EAM (force field) gives Ag2Cu3 (space group P4/mmm) a mean atomic volume of 14 Å³ per atom.
GGA-PBEsol gives V_{Pt}^{×} (site 3 of 3) in ordered CaPt2Ga1.5Al0.5 (space group P-4m2) (30-atom cell) an electronic density of states near the Fermi level (within about 0.4 eV) of 0.425 states/eV per atom.
GGA-PBEsol predicts that La2Zr3Zn2 (space group R3m) has a frequency of the lowest Γ-point optical mode (negative values denote imaginary frequencies) of 62.00 cm⁻¹.
r²SCAN predicts that Zr_{Cr}^{×} (11-fold site) in ZrCr6P4 (space group P-6m2) (33-atom cell) has an electronic density of states near the Fermi level (within about 0.4 eV) of 0.649 states/eV per atom, a spin polarisation of the electronic states near the Fermi level of 17.42 %, a total magnetic moment per cell of 17.76 Bohr magnetons and a maximum local spin moment of 2.097 Bohr magnetons.
HSEsol predicts that the (10-10) surface of CuPd6AuSn4 (space group P-3m1) (3.9 Å film) has a calculated band gap of 0.0 eV.
GGA-PBEsol predicts that Zn substituting for Pd in Rh7Pd (space group Fm-3m) (1 in 4) has a ΔE_sub of -0.8 eV.
r²SCAN predicts that the (010) surface of LaCu2F6 (space group C2/m) (8.1 Å film) has a net spin moment of 0.1 μB per atom.
PET-OMat-S (machine-learned potential) predicts that Sc3Hf2ZrRu3Ir3 (space group Imm2) has a bulk modulus B_0 of 177 GPa.
r²SCAN predicts that Mn_{Si} in Fe5B2Si (space group I4/mcm) (1 in 4) has a unit-cell edge length a of 5.559 Å, a unit-cell edge length c of 10.34 Å, an average nearest-neighbor distance at the 10-coordinate dopant site of 2.452 Å and a relative change in volume per atom of 1.397 %.
HISS predicts that Hf substituting for Cu in L12 AuCu3 (space group Pm-3m) (1 in 24) has an electronic density of states near the Fermi level (within about 0.4 eV) of 0.240 states/eV per atom.
HSE gives the (110) surface of La3ScZn4 (space group P4/mmm) (7.4 Å film) (remark: doubtful) an electronic density of states near the Fermi level (within about 0.2 eV) of 0.750 states/eV per atom.
PET-OMat-S (machine-learned potential) gives the (110) surface of VPt8 (space group I4/mmm) (17.6 Å film) a surface energy per unit area of 1.8 J/m².
r2SCAN+SOC predicts that the (010) surface of Ga5PAs3Sb (space group Cm) (8.1 Å film) (remark: doubtful: it includes the strain energy of another functional's geometry) has a surface energy per unit area of 0.7 J/m².
r²SCAN predicts that Re_{Ta} in Li7TaO6 (space group R3) (1 in 4) has a unit-cell edge length a of 5.510 Å, a unit-cell edge length c of 14.54 Å, an average nearest-neighbor distance at the 6-coordinate dopant site of 1.993 Å and a relative change in volume per atom of -0.461 %.
r²SCAN gives a (110) slab of ordered W0.5Mo0.5Ge2 (about 9 Å thick, with Ta for the outermost Mo) a calculated band gap of 0.0 eV.
HSE predicts that V_{Mg}^{×} in a sheet of Mg2MnI6 (36-atom cell, from the pure elements) (remark: doubtful: it includes the strain energy of another functional's geometry) has an energy of formation of 5.6 eV.
DFT-LDA gives the (110) surface of LaScGa2 (space group Fm-3m) (12.5 Å film) a work function φ of 3.7 eV.
GGA-PBEsol gives Ti6Al2P (space group P-62m) an electronic density of states near the Fermi level (within about 0.4 eV) of 0.952 states/eV per atom.
r²SCAN gives NbW2Mo3 (space group Cmmm) a unit-cell edge length a of 4.502 Å, a lattice parameter b of 9.554 Å and a unit-cell edge length c of 4.481 Å.
DFT-LDA predicts that CaMgSi (calcium magnesium silicide) (space group P4/nmm) has an electronic density of states near the Fermi level (within about 0.4 eV) of 0.181 states/eV per atom.
HISS gives the (001) surface of SrMoO4 (space group P21/c) (7.0 Å film) a calculated band gap of 6.4 eV.
r²SCAN predicts that a neutral Ge vacancy (site 5 of 10) in SnGe5 (space group P1) (36-atom cell, Ge-rich) has an energy of formation of 2.3 eV.
OFR2 predicts that Pd5Ag3 (space group Cmmm) has a calculated band gap of 0.0 eV.
PET-OMAD-S (machine-learned potential) predicts that SrIn2P2 (space group R-3m) has a mean atomic volume of 26 Å³ per atom. Experimentally, SrIn2P2 (P63/mmc) has a volume of 25.86 Å³/atom (90 K, diffraction).
GGA-PBEsol gives the (110) surface of Mo3Cr4 (space group I4/mmm) (4.2 Å film) a calculated band gap of 0.0 eV.
PET-OMAD-S (machine-learned potential) predicts that CaSn2S3 (space group I4/mmm) has an elastic modulus C44 of 10.33 GPa, a Hill-averaged Poisson ratio of 0.311, a polycrystalline longitudinal elastic wave velocity v_l of 4.561 km s⁻¹, a S-wave velocity of the polycrystalline material of 2.387 km s⁻¹ and a Θ_D (elastic) of 277.9 K.
r2SCAN+rVV10 predicts that a nanosheet of ScTeSe4 (space group C2/m) (2 layers) has a work function φ of 6.1 eV.
r²SCAN predicts that a neutral Al vacancy (site 3 of 7) in Al7P3As3Sb (space group Imm2) (28-atom cell) (remark: doubtful: the cell, or its vacuum, may be too small for this result) has a mean radial displacement of the defect's first coordination shell (positive outward) of 0.276 Å and a greatest distance moved by any host atom of 0.737 Å.
SevenNet-0 (machine-learned potential) gives Co3Si (space group I4/mcm) (remark: doubtful) a formation energy from the elements of -0.3 eV atom⁻¹.
r²SCAN predicts that Sr2Ni3RuGe4 (space group C222) has a calculated band gap of 0.0 eV.
r²SCAN gives Sb_{Ga}^{×} in Ni5Ga2Sb (space group I4/mmm) (32-atom cell) an electronic density of states near the Fermi level (within about 0.4 eV) of 0.508 states/eV per atom.
AM05 predicts that the (001) surface of RbReO4 (rubidium perrhenate) (space group I41/a) (6.5 Å film) has a calculated band gap of 4.3 eV.